Simulation summary

## AlGaZr (Pnma), neutral Al-on-Zr antisite, cell size N_atoms = 24
r2SCAN results
DOS within ~0.4 eV of E_F: 0.346 states/eV per atom

## Pt3RhSc3 (R-3), Zr substituting for Sc, dopant: Zr, 8.33%
HSE06 results
DOS within ~0.4 eV of E_F: 0.393 states/eV per atom

## AgAuPt2Sc4 (R-3m)
PBEsol results
DOS within ~0.4 eV of E_F: 0.748 states/eV per atom

## Co2Pt (Pnma), neutral Co-on-Pt antisite, 24-atom cell
r²SCAN+rVV10 results
DOS within ~0.4 eV of E_F: 0.838 states/eV per atom
spin polarisation of the electronic states near the Fermi level: -70.36 %
total spin moment per cell: 35.66 μB
maximum local spin moment: 2.121 μB

## AgLa4Mg3 (P4/mmm), Hg substituting for Ag, site fraction 1/4
r²SCAN+SOC results
DOS within ~0.4 eV of E_F: 0.996 states/eV per atom

## ZnCu2Zr2 (P4/mbm), Hg substituting for Zn, site fraction 1/6
LDA results
DOS within ~0.4 eV of E_F: 0.920 states/eV per atom

## Ti2HfN3 (P4/nmm), S substituting for N (next to 6 Ti), site fraction 1/24
OFR2 results
DOS within ~0.4 eV of E_F: 0.394 states/eV per atom

## BiCo2O6 (P-31m), neutral Co self-interstitial, cell size N_atoms = 27
PBEsol results
DOS within ~0.4 eV of E_F: 0.600 states/eV per atom
spin polarisation of the electronic states near the Fermi level: -19.75 %
total spin moment per cell: 2.071 μB
maximum local spin moment: 0.235 μB

## Mn3CrTe8 (R-3m)
LDA results
DOS within ~0.4 eV of E_F: 0.541 states/eV per atom
spin polarisation of the electronic states near the Fermi level: 15.61 %
maximum local spin moment: 3.164 μB

## FeMn3Hf2 (R-3m), neutral Hf-on-Fe antisite, cell size N_atoms = 24
HSE06 results
remark: doubtful: the average over energy may be far from the value at the Fermi level itself, and can even change the other way
DOS within ~0.4 eV of E_F: 0.447 states/eV per atom

## Sn2In3RhSc3 (P31m), neutral vacant Sn site, cell size N_atoms = 27
LDA results
DOS within ~0.4 eV of E_F: 0.520 states/eV per atom

## WTaN2 (P3m1), Se substituting for N (next to 4 W), dopant: Se, 25%
r²SCAN+SOC results
DOS within ~0.4 eV of E_F: 0.394 states/eV per atom

## Sc4AsS4 (I4/m), Ge substituting for As, site fraction 1/4
PBEsol results
DOS within ~0.4 eV of E_F: 0.314 states/eV per atom

## Co3VSi5 (I-4m2), Ni substituting for Co (next to 8 Si), site fraction 1/12
PBEsol results
DOS within ~0.4 eV of E_F: 0.338 states/eV per atom

## Bi2YbO4Br (P4/mmm), neutral Br self-interstitial, cell size N_atoms = 32
mTASK results
DOS within ~0.4 eV of E_F: 0.309 states/eV per atom

## Nb8Ta3 (C2/m)
optB86b-vdW results
DOS within ~0.4 eV of E_F: 1.420 states/eV per atom

## Sc4CuTe (P21/m)
MGGAC results
DOS within ~0.4 eV of E_F: 0.869 states/eV per atom

## Ir2Nb (I4_1/amd)
LDA (VWN) results
DOS within ~0.4 eV of E_F: 0.621 states/eV per atom

## AlCu5Ni6 (Immm)
vdW-DF-cx results
DOS within ~0.4 eV of E_F: 1.109 states/eV per atom

## MgV2O4 (I41/amd)
r²SCAN-L results
DOS within ~0.4 eV of E_F: 0.523 states/eV per atom
maximum local spin moment: 1.695 μB
expt.: ordered moment = 0.7 μB (for V, neutron diffraction)

## SnPd2Sc2 (R-3m), neutral Sc-on-Pd antisite, cell size N_atoms = 35
r²SCAN+D3(BJ)-ATM results
DOS within ~0.4 eV of E_F: 0.454 states/eV per atom

## Pt3HfSe6Te2 (P3m1)
HISS results
DOS within ~0.4 eV of E_F: 0.129 states/eV per atom

## Sn3Mg4Ba2Ge (P-4m2), neutral vacant Sn site (5-fold site), cell size N_atoms = 30
SOGGA results
DOS within ~0.4 eV of E_F: 0.239 states/eV per atom

## Co2HfB2 (I4/mmm), Rh substituting for Co, dopant: Rh, 25%
r²SCAN+SOC results
DOS within ~0.4 eV of E_F: 0.377 states/eV per atom

## Au4SrBa (P6/mmm), neutral vacant Au site, cell size N_atoms = 24
HSE06 results
DOS within ~0.4 eV of E_F: 0.287 states/eV per atom

## Ta5Nb3C8 (R-3m), N substituting for C (site 1 of 4), 12.5% N
r2SCAN results
DOS within ~0.4 eV of E_F: 0.322 states/eV per atom

## Ti3ZrN4 (Pmmm), Bi substituting for Ti (site 1 of 2), site fraction 1/12
vdW-DF2 results
DOS within ~0.4 eV of E_F: 0.383 states/eV per atom

## Sn2NbSe3S3 (Cm)
LDA results
DOS within ~0.4 eV of E_F: 0.273 states/eV per atom

## CaPtAs (I41md), Si substituting for As (site 1 of 3), 16.7% Si
PBEsol results
DOS within ~0.4 eV of E_F: 0.421 states/eV per atom

## Ir2Ca3B (C2/c)
r²SCAN-L results
DOS within ~0.4 eV of E_F: 0.462 states/eV per atom

## Ni9CoZr2 (P4/mmm), neutral vacant Zr site, cell size N_atoms = 48
r2SCAN results
DOS within ~0.4 eV of E_F: 0.718 states/eV per atom
spin polarisation of the electronic states near the Fermi level: -62.87 %
maximum local spin moment: 2.248 μB

## Al2ZnCu3 (Imma), neutral Zn-on-Cu antisite (14-fold site), cell size N_atoms = 24
HSE03 results
DOS within ~0.4 eV of E_F: 0.170 states/eV per atom